{"compound": "ZrCd", "space_group": "P4/mmm", "method": "DFT-r2SCAN", "formation energy [eV per atom]": -0.1}
{"compound": "monoclinic aluminium chloride", "space_group": "P2_1/c", "measured": "AlCl3 (hexagonal): formation enthalpy -704.2 kJ/mol (298 K)", "method": "r2SCAN+D4", "formation energy [eV per atom]": -1.8}
{"compound": "monoclinic GdCr2 intermetallic", "space_group": "C2", "method": "r2SCAN+rVV10", "formation energy [eV per atom]": 0.3}
{"compound": "tetragonal MgTi2Co4Be intermetallic", "space_group": "P4/mmm", "method": "DFT-PBE", "formation energy [eV per atom]": -0.3}
{"compound": "rhombohedral thulium magnesium palladium hydride TmMgPd2H3", "space_group": "R-3m", "method": "DFT-r2SCAN", "formation energy [eV per atom]": -0.6}
{"compound": "hexagonal sodium diselenide", "space_group": "P6_3/mmc", "measured": "formation enthalpy -193.9 kJ/mol (reaction calorimetry in liquid ammonia)", "method": "r2SCAN+rVV10", "formation energy [eV per atom]": -1.0}
{"compound": "rhombohedral Ta4C2N", "space_group": "R-3m", "method": "DFT-r2SCAN", "formation energy [eV per atom]": -0.8}
{"compound": "tetragonal Th2Bi intermetallic", "space_group": "I4/mmm", "method": "r2SCAN+rVV10", "formation energy [eV per atom]": -0.5}
{"compound": "tetragonal barium holmium iron oxide BaHoFe2O5", "space_group": "P4/mmm", "method": "DFT-PBE", "formation energy [eV per atom]": -2.2}
{"compound": "tetragonal lithium hafnium iridium boride LiHf2Ir5B2", "space_group": "P4/mbm", "method": "DFT-PBE", "formation energy [eV per atom]": -0.7}
{"compound": "orthorhombic mercury telluride", "space_group": "Cmcm", "measured": "HgTe (cubic, F-43m): formation enthalpy -0.167 eV/atom (298 K)", "method": "r2SCAN+D4", "formation energy [eV per atom]": 0.0}
{"compound": "KAsO2", "space_group": "Ibam", "method": "DFT-r2SCAN", "formation energy [eV per atom]": -1.6}
{"compound": "tetragonal zirconium sesquioxide", "space_group": "P-4m2", "method": "DFT-PBE", "formation energy [eV per atom]": -3.1}
{"compound": "La2Pd2O5", "space_group": "P42/m", "method": "DFT-PBE", "formation energy [eV per atom]": -2.2}
{"compound": "tetragonal magnesium aluminum germanide MgAlGe", "space_group": "P4/nmm", "method": "DFT-PBE", "formation energy [eV per atom]": -0.1}
{"compound": "triclinic NaEuPO4", "space_group": "P1", "method": "DFT-r2SCAN", "formation energy [eV per atom]": -2.8}